Calculated properties

Q: What does LDA (VWN) give for Au2 Ir1 Pt1 (No. 187)?
A: The DOS within ~0.2 eV of E_F is 1.241 states/eV per atom and the average Fermi velocity is 3.088 10⁵ m/s.

Task: estimate the HSE06@PBE result for Cd1 Te2 Zn1 (No. 122).
Answer: calculated band-gap energy 1.65 eV

Task: estimate the AM05 result for B2 iron rhodium.
Answer: mean atomic volume 13.0 Å^3/atom
In experiments on it, the volume is 13.41 Å³/atom (diffraction).

Q: What does SCAN give for Ni2CuAl3 (Pm)?
A: The DOS within ~0.2 eV of E_F is 0.401 states/eV per atom.